Simulation summary

- Ga₅Al₃P₈ (Cm), nitrogen-on-phosphorus substitution (site 4 of 8), 1 in 16: r2SCAN calculated largest E_g near the Fermi energy 0.887 eV, calculated energy separation between the highest filled and lowest empty states 0.887 eV
- Fr₃Cu₃As₂ (R-3m): PBEsol calculated largest E_g near the Fermi energy 1.126 eV, calculated energy separation between the highest filled and lowest empty states 1.126 eV
- Cd4Hg2Se5Te (Cm): GW (G₀W₀@r²SCAN) calculated largest E_g near the Fermi energy 0.435 eV, calculated energy separation between the highest filled and lowest empty states 0.435 eV
- Cu₄In₃AlO₈ (C2/m), neutral interstitial oxygen, 32-atom cell: r²SCAN+D4 calculated largest E_g near the Fermi energy 0.433 eV, calculated energy separation between the highest filled and lowest empty states 0.433 eV
- BaAl2O4 (P6322), Pb substituting for Al, 8.33% Pb: DD-r²SCANH (remark: doubtful) calculated largest E_g near the Fermi energy 3.410 eV [expt.: undoped BaAl2O4 (P63): band gap = 5.8 eV (approximate)]
- HfBr₂I₂ (P-1), chlorine-on-iodine substitution, 1 in 12: PBE0 calculated largest E_g near the Fermi energy 4.079 eV, calculated energy separation between the highest filled and lowest empty states 4.079 eV
- K2AuAgO4 (Pm): HSE06 calculated largest E_g near the Fermi energy 2.376 eV, calculated energy separation between the highest filled and lowest empty states 2.376 eV
- dolomite-type BaB₂SnO₆, indium-on-tin substitution, 1 in 4: PBEsol calculated largest E_g near the Fermi energy 3.665 eV, calculated energy separation between the highest filled and lowest empty states 0.000 eV
- In₆GaAlN₈ (P3m1), neutral helium interstitial, 32-atom cell: rev-vdW-DF2 calculated largest E_g near the Fermi energy 0.433 eV, calculated energy separation between the highest filled and lowest empty states 0.433 eV
- α-TeO2 (P41212): DD-r²SCANH calculated largest E_g near the Fermi energy 4.827 eV, calculated energy separation between the highest filled and lowest empty states 4.827 eV [expt.: optical gap = 3.5 eV]
- post-perovskite MgGeO₃, carbon-on-oxygen substitution (4-fold site), 1 in 30: r2SCAN calculated largest E_g near the Fermi energy 1.387 eV, calculated energy separation between the highest filled and lowest empty states 1.387 eV [expt.: undoped MgGeO3 (Pbca): optical gap = 5.68 eV (polycrystal, 295 K, diffuse reflectance)]
- Zr₂N₂O (C2/m): HSE06 calculated largest E_g near the Fermi energy 2.807 eV, calculated energy separation between the highest filled and lowest empty states 2.807 eV